Compound; Space group; System; Theory; Remark; Result; measured
Co3FeMnNi3; P4mm, tetragonal; +3.6% (001) biaxial strain; DFT (LDA); -; "density of states within about 0.2 eV of the Fermi level 1.344 states/eV per atom; spin polarisation near the Fermi level 6.70 %; largest spin moment on one atom 2.562 μB"; -
Bi-IV; Cmce, orthorhombic; +1.5% uniaxial strain parallel to [001]; DFT (PBEsol); -; "lattice constant a 11.27 Å; lattice constant b 6.629 Å; lattice constant c 6.633 Å; density 11.21 g/cm³; mean distance to the nearest neighbour 3.300 Å; shortest distance from Bi to its first shell of neighbours 3.251 Å"; "Bi (Cmce): a = 4.53, c = 4.87 Å (film, 1 layer, 295 K, STM, on the paper's own axes); unstrained Bi (trigonal, R-3m): density = 9.79 g/cm³ (single crystal, 295 K)"
Ga2Al2NP3; Cm; -; TPSS; -; mean electron mass 0.33 m_e; -
C5Ti2WZr2; R3m, rhombohedral; ordering with R3m symmetry, 12% of pairs unlike; EV93; -; calculated band gap 0.00 eV; -
BaCaS4Sr2; Cmmm, orthorhombic; -2% (001) biaxial strain; hybrid DFT (HSE06); doubtful; mean electron mass 0.41 m_e; -
C2CrSc; P4/nmm, tetragonal; -; PET-OMat-S (machine-learned potential); -; volume 10.5 Å³/atom; -
Cu9Ni; Cm, monoclinic; -1% uniaxial strain parallel to [001]; MEAM (force field); -; volume 11.7 Å³/atom; -
BaGe2PdRu; I-4m2, tetragonal; -; MACE-MPA-0 (machine-learned potential); -; bulk modulus 65 GPa; -
LaAu2AgGa2; P-3m1; -; TM; -; energy of formation -0.51 eV/atom; -
Fe6InSb; P4/mmm, tetragonal; +3.6% (001) biaxial strain; HSE12; -; calculated band gap 0.00 eV; -
Br6RbV; F-43m, cubic; +4.5% [001] uniaxial strain, lateral dimensions fixed; hybrid DFT (HSE06); -; calculated band gap 1.35 eV; -
CoFe; Pnma, orthorhombic; -; MACE-MPA-0 (machine-learned potential); -; energy of formation 0.06 eV/atom; -
AlPtTi; P63/mmc, hexagonal; -; DFT (r2SCAN); -; "lattice constant a 4.407 Å; lattice constant c 5.440 Å; density 9.796 g/cm³; mean distance to the nearest neighbour 2.603 Å"; a = 4.393, c = 5.484 Å (single crystal, single-crystal X-ray diffraction)
F2STh; Pmmn, orthorhombic; -; mTASK; -; calculated smallest direct gap 3.619 eV; -
B2CeNi3; P6/mmm, hexagonal; -; DFT (r2SCAN); -; volume 11.3 Å³/atom; -
AuO6ScSr2; Fm-3m, cubic; at a pressure of 3 GPa; hybrid DFT (HSE06); -; volume 12.7 Å³/atom; -
Pb3Se3Sn2Te2; R-3m, rhombohedral; -; PET-OMat-S (machine-learned potential); -; volume 31.2 Å³/atom; -
C4H8N2S2; C2/c; at 6 GPa; HSE06+D3; -; volume 7.6 Å³/atom; C4H8N2S2 (C2/c) at ambient pressure: volume = 9.57 Å³/atom (273 K, diffraction)
Al8N2P4SbAs; Fmm2; +4.5% uniaxial strain along [001], other dimensions held; PET-OMat-S (machine-learned potential); -; "energy relative to the unstrained cell 13.09 meV/atom; uniaxial stress, positive in tension 4.795 GPa"; -
La2MgO6Si; R-3, rhombohedral; -3.6% (0001) biaxial strain; DFT (PBEsol); -; mean electron mass 0.60 m_e; -
W2Fe3P; P63/mmc; -; DFT (r2SCAN); -; net moment 1.24 μB/atom; -
L10 PtV; -; -; RPA@r²SCAN; -; energy of formation -0.61 eV/atom; -
NbO2; I41/amd; +1.5% biaxial strain in the (001) plane; DFT (PBEsol); -; volume 11.9 Å³/atom; unstrained NbO2 (I41/a): volume = 11.72 Å³/atom (diffraction)
CsSnPBr6; P312; -; DFT (PBEsol); -; bulk modulus 12 GPa; -